Simulation summary

calcium scandium germanide (CaScGe) (No. 129) by r2SCAN → Js 0.16 T, spin polarization at EF 98 %
FeCo5 (P-3m1) by r2SCAN → Js 2.17 T, spin polarization at EF -65 %
cesium potassium americium chloride (Cs2KAmCl6) (No. 225) by r2SCAN+rVV10 → Js 0.20 T
americium ruthenium oxide (Am2Ru2O7) (No. 227) by r2SCAN → Js 0.85 T, spin polarization at EF 100 %
Ti2MnCoRh2Al2 (P-4m2) by r2SCAN → Js 0.17 T, spin polarization at EF -28 %
SrCeInCl6 (P-31c) by r2SCAN+U → Js 0.037 T
intermetallic Zr4PdZn3 (No. 123) by r2SCAN → Js 0.063 T, spin polarization at EF 5 %
cobalt silicide (Co5Si) (No. 65) by r2SCAN → Js 1.52 T, spin polarization at EF -59 %
lithium thallium niobium chloride (LiTlNbCl6) (No. 163) by r2SCAN+rVV10 → Js 0.048 T
intermetallic VMnCoGa (No. 215) by r2SCAN → Js 0.012 T, spin polarization at EF -70 %; vs experimental value: VMnCoGa (alloy, Fm-3m): saturation moment per atom 0.0925 μB (5 K, magnetization)
rubidium sodium copper fluoride (Rb3Na2CuF9) (No. 164) by r2SCAN → Js 0.14 T, spin polarization at EF 0.0 %
Rb2LiPuI5 (Cmc21) by r2SCAN+U → Js 0.18 T